First-principles data

Task: estimate the r²SCAN result for Sc3IrRhPb [#139] (I4/mmm-ordered, unlike-pair fraction 100%).
Answer: density of states within about 0.4 eV of the Fermi level 0.517 states/eV per atom

Q: What does OFR2 give for Hf4Co2NiPt [Pm]?
A: The theoretical band gap is 0.00 eV.

Q: What does r²SCAN give for ZrNbCu2Sn4 [#8]?
A: The lattice constant a is 17.36 Å, the lattice constant b is 5.787 Å, the lattice constant c is 9.241 Å, the density is 8.435 g/cm³, the mean distance to the nearest neighbour is 2.765 Å and the β of the conventional cell is 90.12 °.

Task: estimate the r²SCAN result for BaZrSnO5 [#15].
Answer: volume 16.2 Å³/atom

Task: estimate the HSE06+D3 result for C38H22 [#14].
Answer: volume 10.5 Å³/atom
As measured, it has a volume of 10.64 Å³/atom (173 K, diffraction).

Task: estimate the r²SCAN result for samarium arsenate (SmAsO4) [#88] (biaxial ε∥ = -0.8%, (001) plane).
Answer: net moment 0.83 μB/atom

Task: estimate the HSE06 result for SrPd5 [F-43m].
Answer: energy of formation -0.36 eV/atom

Q: What does HISS give for FeCo5 [#65]?
A: The net moment is 2.05 μB/atom.